DFT results

orthorhombic Ir₂LaB₂ in No. 70; r2SCAN meta-GGA; V/N 15.3 Å^3/atom
monoclinic CaAs₂P in No. 12; r2SCAN meta-GGA; V/N 22.4 Å^3/atom
orthorhombic CoScGe₂ in No. 55; r2SCAN meta-GGA; V/N 15.2 Å^3/atom; vs expt.: volume = 15.38 Å³/atom (diffraction)
hexagonal Ti₃Cd₂O₈ in No. 186; r2SCAN meta-GGA; V/N 12.4 Å^3/atom
orthorhombic Ga₉Pd₂Lu₃ in No. 71; r2SCAN meta-GGA; V/N 17.4 Å^3/atom
monoclinic Rh₃SrSb₂ in No. 12; DFT (PBEsol); V/N 19.7 Å^3/atom
ε-SnAg₃; DFT (PBEsol); V/N 18.2 Å^3/atom; vs expt.: volume = 18.49 Å³/atom (diffraction)
Ag2TiSe3 in C2/m; r2SCAN meta-GGA; V/N 22.3 Å^3/atom
triclinic Sn₁₅MnCa₁₆O₄₈ in No. 2; r2SCANh; V/N 12.1 Å^3/atom
tetragonal SnDy₂Se in No. 141; r2SCAN meta-GGA; V/N 27.0 Å^3/atom
tetragonal ordered ZnSe₀.₅S₀.₅ in No. 115, spin-unpolarized; r2SCAN meta-GGA; V/N 21.1 Å^3/atom
Pr2MgSi2 in P4/mbm; r2SCAN meta-GGA; V/N 24.4 Å^3/atom
monoclinic ZnN₂H₄Te in No. 4; r2SCAN+D4; V/N 12.9 Å^3/atom; vs expt.: volume = 13.15 Å³/atom (293 K, diffraction)
monoclinic Pt₁₅SiB₁₆ in No. 8; r2SCAN meta-GGA; V/N 11.6 Å^3/atom
La4TeS3 in P63/mmc; r2SCAN+rVV10; V/N 27.3 Å^3/atom
monoclinic Na₄GaTiGe₂O₁₂P in No. 9; r2SCAN meta-GGA; V/N 12.2 Å^3/atom
Sc2TeSe in R-3m; r2SCAN meta-GGA; V/N 22.9 Å^3/atom
Ti2GeSi3 in C2221; r2SCAN meta-GGA; V/N 14.4 Å^3/atom
monoclinic Sn₁₂MgBa₇O₃₂ in No. 8; r2SCANh; V/N 16.1 Å^3/atom
orthorhombic Sc₂YTe in No. 63; DFT (PBEsol); V/N 24.6 Å^3/atom
triclinic La₃₆W₅O₇₂S in No. 2; r2SCAN meta-GGA; V/N 15.9 Å^3/atom
trigonal Hf₆C₂N₃ in No. 162; r2SCAN meta-GGA; V/N 13.0 Å^3/atom
orthorhombic SnCu₂K₂Te₄ in No. 72; r2SCAN+rVV10; V/N 31.0 Å^3/atom
tetragonal SnHgTl₂Se₄ in No. 121; HSE06 hybrid DFT; V/N 29.3 Å^3/atom
trigonal TiPmSbO₆ in No. 149; HSE06 hybrid DFT; V/N 13.0 Å^3/atom
triclinic Ni₄LaSb₃O₁₂ in No. 1; r2SCAN+U+rVV10; V/N 11.5 Å^3/atom
tetragonal Co₂LaGe₂ in No. 139; r2SCAN meta-GGA; V/N 17.4 Å^3/atom
CaZn2(PO4)2 in P-1; HSE06 hybrid DFT; V/N 12.9 Å^3/atom
orthorhombic InCs₃As₂ in No. 72; r2SCAN+rVV10; V/N 39.4 Å^3/atom
orthorhombic Tl₂Y₅Te₂ in No. 64; r2SCAN+rVV10; V/N 28.3 Å^3/atom
PrAgAs2 in Pnma; r2SCAN+rVV10; V/N 21.9 Å^3/atom; vs expt.: volume = 21.57 Å³/atom (diffraction)
perovskite CrScO₃; r2SCAN meta-GGA; V/N 9.9 Å^3/atom